DFT results

C₃H₆CrN₂O₆ in P2₁/m, at 2 GPa | rVV10 | average volume per atom 9 Å³/atom
Pb3S2Te in P-3m1 | CHGNet 0.3.0 (machine-learned potential) | average volume per atom 30 Å³/atom
PbF4 in I-43m | HSE06+D3 (remark: doubtful: two programs disagree under rev-vdW-DF2) | average volume per atom 14 Å³/atom; vs measured: PbF4 (I4/mmm): volume 14.48 Å³/atom (diffraction)
HfO₆TaV₂ in R3, at 5 GPa | DFT (r2SCAN) | average volume per atom 11 Å³/atom
AlPo₂Tl in I4/mcm, +1.5% biaxial strain in the (001) plane | PET-MAD-S 1.6 (machine-learned potential) | average volume per atom 35 Å³/atom
NbPtS4 in P2/m | r2SCAN+D3(BJ) | average volume per atom 20 Å³/atom
Cu₃LaO₄ in Pm3̄n, at 4 GPa | DFT-PBEsol | average volume per atom 11 Å³/atom
Pt4Ni3 in R3, no spin | DFT (r2SCAN) | average volume per atom 13 Å³/atom